Crystal	Space group	System	Theory	Result	experiment
Co2Ge	Pnma	-	PBEsol+DMFT	maximum long-time d-shell magnetic moment in the paramagnetic phase 0.340 μ_B; largest instantaneous d-shell moment m_inst 1.434 μ_B; ratio of the quasiparticle effective mass to the band mass 1.645	-
tetragonal Zr₂PdNiCu₂In₂	P4̄m2	cobalt substitutional on copper (Co_{Cu}) (site 2 of 2), site fraction 1/8	r2SCAN	mean density of states in a window of roughly ±0.4 eV centred on E_F 0.407 states/eV per atom; spin polarization near the Fermi level 1.85 %; total spin magnetic moment of the cell 1.827 μ_B; highest spin moment of any atom 1.739 μ_B	-
cubic PtAg₃	Pm3̄m	-	HSE12s	mean density of states in a window of roughly ±0.4 eV centred on E_F 0.222 states/eV per atom	-
monoclinic CdHg₃Zn₂Te₆	Pm	chlorine substitutional on tellurium (Cl_{Te}) (site 3 of 6), site fraction 1/12	r2SCAN+rVV10	calculated width of the largest electronic gap close to E_F 0.289 eV; calculated E_gap (HOMO-LUMO) 0.000 eV	-
tetragonal MgGeP₂	I4̄2d	beryllium substitutional on magnesium (Be_{Mg}), site fraction 1/10	r2SCAN+D3(BJ)	calculated width of the largest electronic gap close to E_F 1.696 eV; calculated E_gap (HOMO-LUMO) 1.696 eV	undoped MgGeP2 (sphalerite, F-43m): band gap 2.0 eV
orthorhombic MoNi₂(0 0 1) slab	Cmcm	10.4 Å thick layer	MS1	mean density of states in a window of roughly ±0.2 eV centred on E_F 0.735 states/eV per atom	-
tetragonal In₃PAs₂(1 0 0) slab	I4̄m2	6.4 Å thick layer	PBEsol	calculated min. direct gap 0.925 eV	bulk In3PAs2 (alloy, F-43m): band gap 0.7 eV (0 K, transmission edge and photoluminescence)
rhombohedral CsTlO₂(112̄0) slab	R3̄m	3.5 Å thick layer	WC	surface formation energy 0.30 J m-2	-